[DFT (PBE)] tetragonal SrHfO3 in I4/mcm, no. 140, -1.6% (001) biaxial strain: strain normal to the (001) plane = 0.859 %
[DFT (PBEsol)] Ba2Fe4S3Se3 in Amm2, +3% shear strain between [010] and [001] (remark: doubtful): density of states within about 0.4 eV of the Fermi level = 0.681 states/eV per atom, energy relative to the unstrained cell = 1.178 meV/atom, shear stress = 0.609 GPa
[DFT (PBE)] scheelite-type NaO4I in I41/a: lattice constant a = 5.433 Å, lattice constant c = 12.21 Å, density = 3.942 g/cm³, mean distance to the nearest neighbour = 1.932 Å [observed: a = 5.33, c = 11.95 Å (H0_4 type), density = 4.17 g/cm³]
[DFT (PBEsol)] MnCoNi2 in Pmmm, no. 47, -0.5% uniaxial strain parallel to [001]: density of states within about 0.4 eV of the Fermi level = 1.275 states/eV per atom, largest spin moment on one atom = 2.719 μB, energy relative to the unstrained cell = 0.258 meV/atom, uniaxial stress, positive in tension = -1.485 GPa
[DFT-LDA] Fe3CoNi8 in Pmmm, -2.25% biaxial strain in the (100) plane: density of states within about 0.4 eV of the Fermi level = 0.882 states/eV per atom, spin polarisation near the Fermi level = -49.62 %, largest spin moment on one atom = 2.775 μB
[PW91] Zn2SSe in P3m1, no. 156, -1% (0001) biaxial strain: mean electron mass = 0.14 electron masses
[r2SCAN+D3(BJ)] TiBr4 in C2/c, +1.2% biaxial strain in the (001) plane: lattice constant a = 12.43 Å, lattice constant b = 7.630 Å, lattice constant c = 6.294 Å, density = 4.090 g/cm³, mean distance to the nearest neighbour = 2.414 Å, shortest distance from Ti to its first shell of neighbours = 2.344 Å [observed: unstrained TiBr4 (β, Pa-3): density = 3.37 g/cm³ (298 K)]
[mBJ] beta-Zn2P2O7 in C2/m, no. 12: calculated smallest direct gap = 6.432 eV
[DFT (PBEsol)] ScZnGaC2 in P-4m2, no. 115: volume = 14 Å³ per atom
[HSE06 hybrid DFT] WSSe in P-3m1, no. 164: calculated smallest direct gap = 2.304 eV [observed: WSSe (alloy, P63/mmc): optical gap = 1.77 eV (1 layer, micro-photoluminescence peak)]
[r2SCAN meta-GGA] VNbAs2Cl2 in P2/m, no. 10, +3% (010) biaxial strain: net moment = 0.0 μB per atom
[r2SCAN+D3(BJ)] ZnGa2SiO6 in I4/m, no. 87: energy of formation = -1.8 eV per atom
[PET-OMat-S (machine-learned potential)] TiPtRu2Si4 in Pm, at 10 GPa: volume = 14 Å³ per atom
[DFT-LDA] calcite-type GaBO3, -1.5% uniaxial strain parallel to [1-100]: calculated band gap = 4.1 eV
[DFT-LDA] Al3B3N5As in P3m1 (remark: doubtful: it includes the strain energy of another functional's geometry): energy of formation = -0.7 eV per atom
[PET-OMat-S (machine-learned potential)] In3AlP3Bi in Amm2, no. 38 (remark: doubtful: it relaxed to a cell whose proportions differ from the given one's by over 8%): volume = 25 Å³ per atom